First-principles data

According to HSE06, SrCa₂CdO₄ (I4/mmm) has a computed smallest direct band-gap energy Eg,dir of 4.03 eV, a computed band gap in the presence of spin-orbit coupling of 3.38 eV, a density of 4.95 g/cm3 and an energy above the lowest-energy combination of other phases of 30 meV/atom. According to r2SCANh, orthorhombic YInO₃ (no spin) has a computed smallest direct band-gap energy Eg,dir of 4.27 eV and a density of 6.52 g/cm3. At the HSE06 level, HfSn₂O₄ (P4₂/mbc) shows a computed smallest direct band-gap energy Eg,dir of 2.58 eV. According to HSE06, LiSr₂TaN₃F (Pbca) has a computed smallest direct band-gap energy Eg,dir of 4.12 eV. According to HSE06, La2MgZrO6 (P21/c) has a computed smallest direct band-gap energy Eg,dir of 5.98 eV, a density of 6.16 g/cm3 and an energy above the lowest-energy combination of other phases of 17 meV/atom. At the HSE06 level, Ba₂BiRhO₅ (Cmcm) shows a computed smallest direct band-gap energy Eg,dir of 1.03 eV and a computed band gap in the presence of spin-orbit coupling of 0.98 eV. According to r²SCAN, Be4Ga5Al3O16 (P-1) has a computed smallest direct band-gap energy Eg,dir of 5.22 eV. At the HSE06 level, KAlTe2 (C2/c) shows a computed smallest direct band-gap energy Eg,dir of 2.84 eV and a computed band gap in the presence of spin-orbit coupling of 2.77 eV. At the HSE06 level, (CH₄)(S₈)₂ (P-4) shows a computed smallest direct band-gap energy Eg,dir of 3.36 eV. At the HSE06+D3 level, GaAlO3 (R-3) shows a computed smallest direct band-gap energy Eg,dir of 6.44 eV, a computed band gap in the presence of spin-orbit coupling of 6.31 eV, a density of 5.42 g/cm3 and an energy above the lowest-energy combination of other phases of 8 meV/atom. Measurements on GaAlO3 (alloy, R-3c) find a band gap of 6.45 eV (film, XPS energy-loss onset). According to HSE06, CsNbN₂ (I-42d) has a computed smallest direct band-gap energy Eg,dir of 2.70 eV and a computed band gap in the presence of spin-orbit coupling of 2.62 eV. According to r²SCAN, WAs₆O₁₂ (R-3) has a computed smallest direct band-gap energy Eg,dir of 2.35 eV. At the HSE06 level, YBiTeO₆ (P2₁2₁2₁) shows a computed smallest direct band-gap energy Eg,dir of 4.40 eV, a density of 6.79 g/cm3 and an energy above the lowest-energy combination of other phases of -14 meV/atom. According to HSE06+D3, TlYSe₂ (P-3m1) has a computed smallest direct band-gap energy Eg,dir of 2.51 eV, a computed band gap in the presence of spin-orbit coupling of 0.61 eV, a density of 6.70 g/cm3 and an energy above the lowest-energy combination of other phases of 38 meV/atom. When TlYSe2 (monoclinic) is measured, the density is 6.34 g/cm³ (X-ray). According to HSE06, MgCd2TeSe2 (Cmc21) has a computed smallest direct band-gap energy Eg,dir of 2.18 eV and a computed band gap in the presence of spin-orbit coupling of 1.98 eV. At the HSE06 level, SrCdZn₃Se₅ (P2₁3) shows a computed smallest direct band-gap energy Eg,dir of 2.23 eV. At the HSE06 level, Y2GeO5 (C2/c) shows a computed smallest direct band-gap energy Eg,dir of 5.80 eV, a density of 4.60 g/cm3 and an energy above the lowest-energy combination of other phases of -12 meV/atom. Experimentally, Y2GeO5 (phase not stated) has a density of 4.83 g/cm³. At the HSE06 level, RbGeOF (Pna2₁) shows a computed smallest direct band-gap energy Eg,dir of 4.20 eV, a computed band gap in the presence of spin-orbit coupling of 4.20 eV, a density of 3.41 g/cm3 and an energy above the lowest-energy combination of other phases of 66 meV/atom. At the HSE06 level, GaTi₂VO₈ (P2/c) shows a computed smallest direct band-gap energy Eg,dir of 3.35 eV and a computed band gap in the presence of spin-orbit coupling of 3.24 eV. At the HSE06+D3 level, AuBr (P3221) shows a computed smallest direct band-gap energy Eg,dir of 3.47 eV and a density of 8.08 g/cm3. Measurements on AuBr (phase not stated) find a density of 7.9 g/cm³. According to HSE06, NaThMg₂P₂N (P4/nmm) has a computed smallest direct band-gap energy Eg,dir of 2.15 eV. According to r2SCANh, BaSrSn2S4 (Pc) has a computed smallest direct band-gap energy Eg,dir of 2.43 eV, a computed band gap in the presence of spin-orbit coupling of 2.22 eV, a density of 4.36 g/cm3 and an energy above the lowest-energy combination of other phases of 6 meV/atom. At the r²SCAN level, CsLa₃SnTe₃ (R3m) shows a computed smallest direct band-gap energy Eg,dir of 0.27 eV. At the HSE06 level, Rb₃Ta₂As₄O₁₂I (R-3) shows a computed smallest direct band-gap energy Eg,dir of 4.67 eV and a computed band gap in the presence of spin-orbit coupling of 4.24 eV.